Computed values

formula  symmetry  case  method  theoretical band gap [eV]  observed
CdAs2  I4122  -0.8% uniaxial strain along [110]  HSE06  0.89  unstrained CdAs2 (I4122): band gap = 1.0 eV (approximate value, crystalline)
monoclinic SnPbSi2O8  P2/m, #10  -  HSE06  2.57  -
rhombohedral InGaZnO4 (IGZO)  R3m, #160  +1% (10-10) biaxial strain, out-of-plane dimension fixed  r2SCAN  1.62  unstrained InGaZnO4 (R-3m): band gap = 3.27 eV (powder, optical gap)
Al3P2As  I-4m2  -0.5% biaxial strain in the (110) plane  LDA  1.30  -
hcp hafnium  P63/mmc, #194  +1% (10-10) biaxial strain, out-of-plane dimension fixed  optB88-vdW  0.00  unstrained Hf (P63/mmc): band gap = 0 eV (a metal, no gap)
Cu2ZrP2  P-3m1  +4.5% uniaxial strain along [0001], other dimensions held  HSE06  0.00  -
NbPt3  Pm-3m  -  HSE06  0.00  -
monoclinic ZrS3 (zirconium trisulfide)  P21/m, #11  uniaxial strain ∥ [100]: -2%  r²SCAN+D3(BJ)  1.43  unstrained ZrS3 (ZrSe3 type, P21/m): optical gap = 2.08 eV (single crystal, indirect exciton gap, E perpendicular to b, optical absorption)
Rh4Ni  I4/m  -  PBEsol+DMFT  0.00  -
rhombohedral zinc indium aluminum oxide (Zn2InAl3O8)  R-3m, #166  -  B3PW91  4.87  -
orthorhombic intermetallic Ru7Pt  Fmm2, #42  -  HSE06  0.00  -
orthorhombic zirconium tantalum carbide (ZrTa3C4)  Cmmm, #65  -  r2SCAN  0.00  -
monoclinic In6P3SbAs2  Cm, #8  -  HSE06  0.44  -
InGaCdO4  R3m  on the lattice of InGaZnO4  GW (G0W0 from r²SCAN)  2.63  -
hexagonal intermetallic WAu3  P63/mmc, #194  -  r²SCAN+rVV10  0.00  -
monoclinic Ga3AlAsSb3  Cm, #8  fixed Ga3AlPSb3 cell  HSE06  0.80  -